First-principles data

Ti5Ru in P63/mmc, (10-10) surface, 4.7 Å film | HSE06 (remark: doubtful: it includes the strain energy of another functional's geometry) | surface energy σ 1.65 J/m²
Au₈Ni₄Ba in No. 139, neutral point defect Niᵢ, 26-atom cell, from the pure elements | r²SCAN+rVV10 | defect formation energy 2.41 eV
ordered Cd₀.₅Hg₀.₂₅Zn₀.₂₅S in No. 1, neutral point defect V_Zn, 32-atom cell, from the pure elements | SevenNet-l3i5 (machine-learned potential) | defect formation energy 3.05 eV
Bi₃TlCs₄ in No. 25, neutral point defect V_Tl, 32-atom cell, from the pure elements | BLYP (remark: doubtful: it includes the strain energy of another functional's geometry) | defect formation energy 0.77 eV
CdAg₂SiSe₂Te₂ in No. 42 | SevenNet-0 (machine-learned potential) | frequency of the lowest Γ-point optical mode (negative values denote imaginary frequencies) 26.55 1/cm
MgCaF₄ in No. 15 | HSE06 | calculated largest Eg near the Fermi energy 9.294 eV | calculated occupied-unoccupied gap 9.294 eV
ordered CoGa₀.₇₅Al₀.₂₅ in No. 123, (110) surface plane, 6.0 Å film | HISS | calculated electronic band gap 0.00 eV
RhAl4Ge in I41/amd | PBEsol | calculated electronic band gap 0.00 eV
TiLiSi₂O₆ pyroxene, (001) surface plane, 9.9 Å film | PBEsol | ionization potential (IP) 5.71 eV
wurtzite AlN in P63mc, Ir substituting for Al, 1 in 24 | r2SCAN (remark: doubtful: differences from other cells or methods may come from unequal k-meshes, smearings or other settings) | largest local spin magnetic moment μ_spin 0.921 μB
MgGe₂O₅ in No. 15 | HSE06 | calculated electronic band gap 4.46 eV
NbW₂TiSe₈ in No. 187 | N12-SX | density of electronic states g(E) within roughly 0.4 eV on either side of the Fermi level 0.221 states/eV per atom
rhombohedral FeBiO₃ in No. 161, point defect Au_Bi, 1 in 8 | r²SCAN+rVV10 (remark: doubtful: it includes the strain energy of another functional's geometry) | substitution energy E_sub 4.47 eV
Hf2Ti3C4 in C2/m, B substituting for C (next to 1 Hf and 5 Ti), 1 in 12 | r2SCAN | substitution energy E_sub 1.32 eV
zircon (ZrSiO₄) | DD-r²SCANH | calculated largest Eg near the Fermi energy 7.754 eV | calculated occupied-unoccupied gap 7.754 eV; vs experimental value: band gap 7.1 eV (estimate from synchrotron-excited luminescence spectra)
Sc4RuPd3 in P4/mmm, Fe substituting for Ru, 1 in 4 | r2SCAN | density of electronic states g(E) within roughly 0.4 eV on either side of the Fermi level 0.501 states/eV per atom